DFT results

## rhombohedral Y₂CO (space group R3̄m)
GGA-PBEsol results
computed bandgap energy: 0.0 eV

## TiNb2CN2 (space group P3m1)
PET-OMAD-S (machine-learned potential) results
Hill-averaged shear modulus GH: 140.0 GPa
E_Hill: 359.9 GPa
second-order elastic constant C11: 461.7 GPa
second-order elastic constant C12: 156.4 GPa
second-order elastic constant C13: 216.5 GPa
second-order elastic constant C33: 417.5 GPa

## trigonal Au₂Ga₂SSe₃ (space group P3m1)
PET-OMAD-S (machine-learned potential) results
remark: doubtful: it includes the strain energy of another functional's geometry
formation energy per atom: -0.1 eV per atom

## orthorhombic W₂GeSiO₈ (space group Pmmm)
GGA-PBE results
distance from oxygen to the furthest atom in its first coordination sphere: 2.017 Å

## rhombohedral ordered Hf₀.₂₅Ti₀.₇₅N (space group R3̄m), uniaxial [0001] strain of +2%, laterally clamped
PET-MAD-S 1.6 (machine-learned potential) results
energy difference ΔE with respect to the unstrained lattice: 4.927 meV/atom
uniaxial stress σ (positive in tension): 7.731 GPa

## WTiGe2 (space group Pmm2)
r²SCAN results
DOS near EF (about ±0.2 eV): 0.386 states/eV per atom
average electron speed at the Fermi level: 6.206 10⁵ m/s

## rhombohedral ordered Si₀.₅Ge₀.₅ (space group R3̄m)
LAK results
second-order elastic constant C33: 182.7 GPa
second-order elastic constant C44: 58.83 GPa

## rhombohedral Sc₂O₃ (space group R3m), under 4 GPa pressure
AM05 results
volume: 12 Å³/atom
lab value: Sc2O3 (Ia-3) at ambient pressure: volume = 11.92 Å³/atom (diffraction)